Simulation summary

rhombohedral In<sub>2</sub>TeSe (space group R3m), 2D sheet, N = 3 layers by r2SCAN+D3(BJ) -> calculated band gap 0.88 eV
PbF<sub>2</sub>, film, in (001) orientation,, roughly 8 Å in thickness, outermost Pb sites occupied by Sn by HSE06 -> calculated band gap 4.95 eV
YRuBi (space group F-43m), (110) surface, 9.4 Å film by PBE -> calculated band gap 0.00 eV
monoclinic GeP (space group C2/m), sheet, 2 layers by r2SCAN -> calculated band gap 1.31 eV; vs measured: bulk GeP (C2/m): band gap 0.9 eV
trigonal AlIn<sub>3</sub>P<sub>4</sub> (space group P3m1) by HSE06@PBE -> calculated band gap 1.86 eV; vs measured: AlIn3P4 (alloy, P63mc): band gap 2.05 eV (nanostructure, 300 K, cathodoluminescence)
sphalerite-type CdTe, (110) surface, 9.4-Å-thick slab by LAK -> calculated band gap 1.82 eV; vs measured: bulk CdTe (zincblende, F-43m): band gap 1.43 eV (298 K)
InAlN2 (space group P3m1), (11-20) surface, 6.6 Å film by HSE06@PBE -> calculated band gap 2.17 eV; vs measured: Al0.5In0.5N (alloy, wurtzite, P63mc): optical gap 2.56 eV (film, sputtered on sapphire, degenerate n-type 10^20-10^21 cm-3, Burstein-Moss shifted)
tetragonal Sc<sub>2</sub>YN<sub>3</sub> (space group I4/mmm) by r2SCAN -> calculated band gap 0.38 eV
monoclinic TaYO<sub>4</sub> (space group P2<sub>1</sub>) by HSE06@PBE -> calculated band gap 5.02 eV; vs measured: TaYO4 (phase not stated): optical gap 5.2 eV (luminescence excitation spectrum)
skippenite (Bi<sub>2</sub>Se<sub>2</sub>Te) by r2SCAN+D3(BJ) -> calculated band gap 1.00 eV; vs measured: Bi2Se2Te (alloy, R-3m): band gap 0.25 eV (ARPES at 10-80 K)
SiGe3 (space group Imm2), (010) surface, 6.5 Å film, hydrogen-capped by PBEsol -> calculated band gap 0.79 eV
cubic CsSnBr3 (space group Pm-3m) by HSEsol -> calculated band gap 1.03 eV